Computed values

GW (G0W0@r²SCAN) gives YBO3 (Cmcm) a calculated band gap of 8.24 eV. hybrid DFT (HSE06) gives Sr2Zn3Sn6 (Cmcm) a calculated band gap of 0.00 eV. DFT (r2SCAN) predicts that orthorhombic SrGd₂O₄ (Pnma, no. 62) has a calculated band gap of 4.00 eV. As measured, CaMgSi (Pnma) has a band gap of 0.26 eV (photoemission). hybrid DFT (HSE06) gives orthorhombic CaMgSi (Pnma, no. 62) a calculated band gap of 0.29 eV. When Sc2S3 (Fddd) is measured, the band gap is 2.8 eV. hybrid DFT (HSE06) predicts that Sc2S3 (R-3c) has a calculated band gap of 2.59 eV. As measured, LiAlSe2 (Pna21) has a band gap of 3.6 eV (powder, optical band gap). evGW0 predicts that LiAlSe2 (Pna21) has a calculated band gap of 5.21 eV. DFT (r2SCAN) predicts that BaGe2O5 (Cmce) has a calculated band gap of 2.77 eV. HSE06 with spin-orbit coupling gives CaCdZn2Te4 (I-42m) a calculated band gap of 1.86 eV. hybrid DFT (HSE06) gives tetragonal Li₅PS (P4/mmm, no. 123) a calculated band gap of 2.09 eV. hybrid DFT (HSE06) gives Cs3Mg2H7 (P21/m) a calculated band gap of 4.21 eV. hybrid DFT (HSE06) predicts that LuCrO4 (I41/amd) has a calculated band gap of 2.17 eV. DFT (r2SCAN) predicts that monoclinic NiFeS₄ (P2₁/c, no. 14) has a calculated band gap of 0.69 eV.